Calculated properties

| Compound | Symmetry | System | experimental value | Method | Remark | Result |
|---|---|---|---|---|---|---|
| Sn7Ge4Si | P3m1, no. 156 | - | - | optB86b-vdW | - | density of states within about 0.4 eV of the Fermi level 0.128 states/eV per atom |
| RbKZn2P2 | P-3m1, no. 164 | (11-20) surface plane, d_slab = 10.1 Å | - | PBEsol+D3 | - | electron affinity 2.52 eV |
| trirutile-type nickel tantalate | - | (001) surface plane, d_slab = 9.0 Å | - | PBEsol | - | electron affinity 5.99 eV |
| ScCr2Te4 | C2/m | - | - | PBEsol | - | volume 25.0 Å³/atom |
| ZrNi2Al5 | I4/mmm, no. 139 | hafnium substitutional on zirconium (Hf_Zr), 1-in-5 replacement | - | optB86b-vdW | doubtful: it includes the strain energy of another functional's geometry | substitution energy 0.41 eV |
| TlCuS | P4/nmm, no. 129 | freestanding sheet, 1L | - | LDA | - | cleavage energy 0.34 J/m2 |
| MgPt6Pd | Fm-3m, no. 225 | aluminum substitutional on magnesium (Al_Mg), 1-in-4 replacement | - | vdW-DF3-opt1 | - | density of states within about 0.4 eV of the Fermi level 0.997 states/eV per atom |
| chromium diarsenide | Cmc2_1, no. 36 | (100) surface plane, d_slab = 9.1 Å | - | PET-OMat-S (machine-learned potential) | - | surface energy 1.21 J/m2 |
| GeSi3C3Sn | Amm2, no. 38 | (010) surface plane, d_slab = 17.2 Å | - | LDA | doubtful: it includes the strain energy of another functional's geometry | surface energy 1.52 J/m2 |
| Mg5NiZn4 | P4/mmm | - | - | r²SCAN | - | energy of formation -0.09 eV/atom |
| TiNb4TaC6 | P1, no. 1 | neutral niobium monovacancy (V_Nb) (site 1 of 4), simulation box of 36 atoms | - | HSE06 | - | density of states within about 0.4 eV of the Fermi level 0.238 states/eV per atom |
| BaCoF6 | R-3m, no. 166 | (11-20) surface plane, d_slab = 7.3 Å | - | PBEsol | doubtful | work function 7.45 eV |
| ScHfIr2 | P4/mmm, no. 123 | - | - | PBEsol | - | bulk modulus 189 GPa |
| stannite AZTS | - | gadolinium substitutional on silver (Gd_Ag), 1-in-8 replacement | - | PBEsol | - | lattice constant a 5.553 Å; lattice constant c 11.93 Å; mean distance from the doped site to its 4 nearest neighbours 2.639 Å; change in volume per atom 3.277 % |
| CaC4O4 | I41/amd | (110) surface, 4.9 Å film | - | HISS | - | computed band gap 6.03 eV |
| Ti7FeCo5 | Cm, no. 8 | - | - | r²SCAN | doubtful | net moment 0.18 μB/atom |
| Hf3AlC2 MAX phase | - | neutral carbon monovacancy (V_C), 36-atom supercell, referenced to the pure elements | - | PBEsol | - | defect formation energy 2.92 eV |
| HfSeH2 | R-3m, no. 166 | - | - | MACE-MPA-0+D3(BJ) (machine-learned potential) | - | volume 12.3 Å³/atom |
| CaMg14Zr | P-6m2, no. 187 | neutral zirconium-on-magnesium antisite defect (Zr_Mg) (next to 10 Mg and 2 Zr), simulation box of 32 atoms | - | PBEsol | - | density of states within about 0.4 eV of the Fermi level 0.633 states/eV per atom |
| scheelite-type europium(II) molybdate | - | - | - | HSE06 | - | largest spin moment on one atom 6.760 μB |
| Lu2Sc2InN5 | C2, no. 5 | - | - | HSE06 | - | energy of formation -1.55 eV/atom |
| AuAl | P4/nmm, no. 129 | - | AuAl (β): formation enthalpy -77.4 kJ/mol | r2SCAN+D4 | - | energy of formation -0.38 eV/atom |
| BaSrZn2O4 | Amm2, no. 38 | - | - | PBEsol | - | energy of formation -2.12 eV/atom |
| MoIrRh3Ni3 | P-4m2, no. 115 | - | - | r2SCAN+rVV10 | - | volume 12.7 Å³/atom |
| Sc3Rh7P4 | C2/m, no. 12 | neutral phosphorus monovacancy (V_P) (5-fold site), 28-atom supercell, referenced to the pure elements | - | r2SCAN+D3(BJ)-ATM | doubtful: it includes the strain energy of another functional's geometry | defect formation energy 3.68 eV |
| Sc2RuAgC | P4/mmm, no. 123 | iron substitutional on ruthenium (Fe_Ru), 1-in-6 replacement | - | r²SCAN | - | lattice constant a 4.589 Å; lattice constant c 3.832 Å; mean distance from the doped site to its 2 nearest neighbours 1.812 Å; change in volume per atom -0.483 % |
| CoGa2 | Fddd, no. 70 | (010) surface plane, d_slab = 4.3 Å | - | optPBE-vdW | - | density of states within about 0.2 eV of the Fermi level 0.718 states/eV per atom |
| Mg4Ta3TiN8 | R-3m | neutral Mg vacancy (site 2 of 2), 32-atom cell | - | AM05 | - | density of states within about 0.4 eV of the Fermi level 0.257 states/eV per atom |
| Pb5SSe3Te | Cm, no. 8 | (010) surface plane, d_slab = 6.5 Å | - | HSE06 | - | surface energy 0.40 J/m2 |
| NiAu3 | C2/m, no. 12 | zinc substitutional on nickel (Zn_Ni), 1-in-8 replacement | - | PBEsol | - | substitution energy -0.83 eV |
| zinc monoxide | I4cm, no. 108 | - | ZnO (P63mc): volume 11.90 Å³/atom (293 K, diffraction) | HSE06 | - | volume 13.4 Å³/atom |
| ST12 germanium | - | substitutional rhenium impurity (Re_Ge) (site 1 of 2), 1-in-48 replacement | - | WC | doubtful: it includes the strain energy of another functional's geometry | substitution energy 3.47 eV |